Calculated properties

Cu4TiS4 [I-42m] / GW (G0W0@r²SCAN) / calculated band gap: 2.29 eV
Hf0.75Cr0.25O2 [P21/c], random alloy / hybrid DFT (HSE06) / calculated band gap: 2.49 eV
Tl2Cu2SnS4 [Ibam], on the r2SCAN structure / G0W0@r²SCAN / calculated band gap: 1.20 eV [measured: band gap = 1.4 eV (powder)]
Ba6AgBi2I3 [C2/m] / r²SCAN+rVV10 / calculated band gap: 0.00 eV
Rb3Ce3YS8 [R-3m] / hybrid DFT (HSE06) / calculated band gap: 1.24 eV
4H-BaRhO3 [P6_3/mmc] / hybrid DFT (HSE06) / calculated band gap: 0.82 eV
KNp2I6 [P-31m] / hybrid DFT (HSE06) / calculated band gap: 0.53 eV
NaSr3PdO6 [R-3c] / hybrid DFT (HSE06) / calculated band gap: 0.38 eV